| Crystal | Symmetry | Case | Method | Remark | Formation enthalpy [eV atom⁻¹] | experimental value |
|---|---|---|---|---|---|---|
| B3InN2As2 | P3m1, No. 156 | - | DFT (PBEsol) | - | 0.13 | - |
| ZrPbLa2O6 | R32, No. 155 | - | DFT (PBE) | doubtful: it includes the strain energy of another functional's geometry | -2.64 | - |
| AlIn3PAs3 | P3m1, No. 156 | - | PET-MAD-S 1.6 (machine-learned potential) | - | -0.42 | - |
| iron palladium | Pm-3m, No. 221 | - | MACE-MPA-0 (machine-learned potential) | not the ground state | 0.06 | - |
| CsRbAgAsCl6 | F-43m | - | DFT (PBEsol) | - | -1.25 | - |
| ordered IrGe0.25Si0.75 | R3, No. 146 | - | DFT (PBE) | - | -0.46 | - |
| TiZrSiN | R3m, No. 160 | - | PET-OMat-S (machine-learned potential) | - | -1.09 | - |
| Co2NiSi6 | I4/mmm | - | DFT (PBEsol) | - | -0.57 | - |
| calcium manganate | R-3, No. 148 | - | r2SCAN meta-GGA | doubtful: it includes the strain energy of another functional's geometry | -2.58 | CaMnO3 (Pnma): formation enthalpy = -1238 kJ/mol, or -2.566 eV/atom (powder) |
| NaAgH2O2 | Pm | - | DFT (PBE) | - | -0.85 | - |
| ScGaN2 | P4/mmm | - | r2SCAN meta-GGA | - | -1.09 | - |
| Mo3TiSe8 | Imm2, No. 44 | - | LAK | doubtful: it includes the strain energy of another functional's geometry | -0.70 | - |
| NiMn3O | P4/mmm, No. 123 | - | DFT (PBE) | doubtful: it includes the strain energy of another functional's geometry | -0.11 | - |
| ordered AlTe0.5Se0.5 | R3m, No. 160 | - | PBE+D3(BJ) | - | -0.44 | - |
| InAlSc2N4 | Imma, No. 74 | ordering with Imma symmetry, 46% of pairs unlike | DFT (PBEsol) | - | -1.24 | - |
| ordered In0.875Ga0.125N | P3m1, No. 156 | - | DFT (PBE) | doubtful: it includes the strain energy of another functional's geometry | 0.09 | - |